Within HSE06 hybrid DFT, palladium thiophosphate (P-3m1) is found to have a volume of 26 A^3/atom. In the lab, it shows a volume of 22.54 Å³/atom (diffraction).
Within r2SCAN meta-GGA, AuCu3-type LuPd3 is found to have a volume of 17 A^3/atom. Measurements on LuPd3 (Pm-3m) find a volume of 16.43 Å³/atom (diffraction).
Within r2SCAN+rVV10, Cs2PdI4Br2 (Imm2) is found to have a volume of 38 A^3/atom.
hafnium(IV) nitride (C2/m) was studied in r2SCAN meta-GGA, where its volume equals 13 A^3/atom. Experiment gives Hf3N4 (I-43d) a volume of 10.75 Å³/atom (diffraction).
SbIF2 (Amm2) was studied in rev-vdW-DF2, where its volume equals 26 A^3/atom.
LaY6Ni (P-3m1) was studied in r2SCAN meta-GGA, where its volume equals 31 A^3/atom.
Within vdW-DF-cx, Ag2BrCl (Amm2) is found to have a volume of 22 A^3/atom.
Within optB86b-vdW, GeAsP (Pmc21) is found to have a volume of 24 A^3/atom.
Within GGA-PBEsol, HfTcH (P4/mmm) is found to have a volume of 12 A^3/atom.
Tl3IF2 (P-3m1) was studied in r2SCAN meta-GGA, where its volume equals 27 A^3/atom.
Within r2SCAN meta-GGA, KAu(IO3)4 (P1) is found to have a volume of 17 A^3/atom.
Y2MgNi2 (Cmmm) was studied in GGA-PBE, where its volume equals 21 A^3/atom.
Within r2SCAN meta-GGA, HfTa2 (P-3m1) is found to have a volume of 19 A^3/atom.
Ba2AuO3 (C2/m) was studied in r2SCAN meta-GGA, where its volume equals 19 A^3/atom.
barium nitride hydride (R-3m) was studied in HSE06 hybrid DFT, where its volume equals 24 A^3/atom. In experiments on it, the volume is 23.97 Å³/atom (293 K, diffraction).
Within HSE06 hybrid DFT, BaPbZr2O6 (R3) is found to have a volume of 15 A^3/atom.